Computed values

cubic LiNaSe [F-43m] / PBE / mean clamped-ion dielectric constant: 4.070 / mean long-wavelength refractive index: 2.017 / birefringence (ne − no): 0.000
BiNa, (110)-oriented slab, t_film ≈ 12 Å, surface ∥ parent {100}_cubic, outermost Na → Ag / PBEsol / mean NN distance: 3.116 Å / thickness excluding van der Waals radii: 9.765 Å / nearest-neighbor distance between a substituted site and the rest of the film: 2.930 Å
In4Te3S, sheet / PBE+D3(BJ) (remark: doubtful) / E_vac − E_CBM: 3.68 eV
trigonal ordered Hf0.5Ti0.5Se2 [P-3m1] / PBE+D3(BJ) / a: 3.606 Å / unit-cell parameter c: 11.89 Å
orthorhombic silver selenide [Cmcm], (010) surface plane, d_slab = 7.8 Å / PBE / E_vac − E_CBM: 4.05 eV
Co9S8 [I4/mmm], Zn substituting for Co (7-fold site), 1 in 18 / PBE / a: 6.966 Å / unit-cell parameter c: 9.846 Å / average distance from the dopant site to its 7 nearest neighbors: 2.430 Å / relative change in volume per atom: 1.804 %
monoclinic AgCCd2Cl [Pm], Ni_Ag defect, 1 of 6 replaced / r2SCAN / substitution energy E_sub: 0.07 eV
zinc blende indium phosphide [F-43m], (110) surface plane, d_slab = 6.3 Å / PBE0@PBE / theoretical VBM–CBM gap: 1.93 eV; vs experiment: bulk InP (sphalerite, F-43m): band gap 1.3 eV
LiAlNi4Se8 [I-4m2], neutral Ni vacancy, 28-atom cell, from the pure elements / AM05 (remark: doubtful: it includes the strain energy of another functional's geometry) / E_form: 1.30 eV
monoclinic AgCuIn2NiPd3 [Pm] / PBEsol / average bond length from Pd to its 12 closest atoms: 2.775 Å
trigonal AlB2GaN4 [P3m1], (11-20) surface plane, d_slab = 7.2 Å / HSE06@PBE / theoretical VBM–CBM gap: 3.29 eV
rhombohedral ordered CdS0.2Se0.8 [R3m], (11-20) surface plane, d_slab = 6.5 Å / PBE / valence band maximum below the vacuum level: 5.70 eV
C40 tantalum disilicide [P6222], (0001) surface plane, d_slab = 11.0 Å / PBEsol (remark: doubtful: it includes the strain energy of another functional's geometry) / γ_surf: 2.65 J/m²
monoclinic Be3SSe2TeZn [Cm] / r2SCAN+D4 / theoretical direct band gap: 2.152 eV
CsH2PO4 [P21/m] / r2SCAN+rVV10 / atomic volume: 13.8 Å3/atom; vs experiment: volume 14.67 Å³/atom (diffraction)
GeSiN2O [P21], (100) surface, 9.6 Å film / r2SCAN+rVV10 / valence band maximum below the vacuum level: 7.04 eV